r2SCAN run on Rb2BiPuO6 (Fm-3m, #225) finished: formation energy = -2.1 eV atom⁻¹
r2SCAN with spin–orbit coupling run on Pb2In3PaTe6 (C2/m, #12) finished: hole-band spin splitting = 0.00 meV, valence-band spin-splitting coefficient α = 0.00 eV Å, spin splitting Δ_CB = 0.00 meV, conduction-band spin-splitting coefficient α = 0.00 eV Å
r2SCAN run on Ba3Ca3Cr2N8 (P212121) finished: d_NN(Cr–N) = 1.71 Å, d_NN(Ca–N) = 2.37 Å, d_NN(Ba–N) = 2.57 Å
r2SCAN+U run on Ba4MnRuO8 (Cmmm, #65) finished: density of states effective mass for electrons = 1.1 mₑ, CB effective density of states at room temperature = 3e+19 cm⁻³, splitting between the lowest CB and the next like-spin CB = 0.17 eV, effective mass of holes = 0.59 mₑ, effective hole mass for density of states calculations = 1.8 mₑ, valence band effective density of states N_v at room temperature = 6.2e+19 cm⁻³
r2SCAN run on Ag6Au5Bi (Cmmm, #65) finished: ρλ figure of merit along the worst transport axis = 17.8 ×10⁻¹⁶ Ω m²
r2SCAN run on CaLa2Co9 (R-3m, #166) finished: mean Bader charge on calcium atoms = 1.34 e, mean Bader charge on lanthanum atoms = 1.12 e, mean Bader charge on cobalt atoms = -0.40 e
r2SCAN run on Cu3Zn5 (Cmmm, #65) finished: formation energy = -0.1 eV atom⁻¹
r2SCAN run on LiYF4 (I4_1/a, #88) finished: basal-plane hole effective mass = 15 mₑ, hole mass parallel to the c-axis = 7.7 mₑ
r2SCAN shifted to the HSE06 gap run on Rb2BaCr2O8 (R-3m) finished: long-wavelength limit of the optical refractive index n_∞ = 1.92, electronic dielectric constant = 3.69, refractive index at 589 nm = 1.98, zero-frequency electronic birefringence Δn(0) = 0.010, Δn at 589 nm = 0.013, Abbe no. = 22
r2SCAN run on LaCuSiN (P4/nmm, #129) finished: reflectivity (450 nm) = 30 %, reflectivity (550 nm) = 35 %, reflectivity (633 nm) = 42 %, reflectivity (650 nm) = 42 %
r2SCAN run on Ti2MoFe5B2 (P4/mbm, #127) finished: CIE L* = 83, color coordinate a* = -1, b* value = 1, CIELAB chroma C* = 1
r2SCAN run on Ba6NiIn2 (P2_1/c, #14) finished: saturation magnetic polarisation J_s = 0.056 T, P(E_F) = -92 %
r2SCAN run on Pd5TlTe (P4/mmm) finished: ρλ figure of merit along the worst transport axis = 20.2 ×10⁻¹⁶ Ω m²
r2SCAN with spin–orbit coupling run on LaSe2 (P4bm, #100) finished: r²SCAN energy gap with spin-orbit interaction = 0.50 eV; vs experiment: LaSe2 (P21/c): band gap = 1.06 eV (film, optical transmission)
r2SCAN+rVV10 run on BiInSn2Te4 (I-4m2, #119) (remark: metallic, and in good metals electrons carry most of the heat) finished: K/G = 1.91, P-wave velocity V_P = 3.33 km s⁻¹, transverse speed of sound = 1.85 km s⁻¹, mean acoustic wave velocity = 2.06 km s⁻¹, T_Debye = 194 K, theoretical minimum κ_L = 0.39 W/(m·K)
r2SCAN run on Cu2Si (Cmcm, #63) finished: average Bader volume of Cu = 11.2 Å³, average Bader volume of Si = 13.3 Å³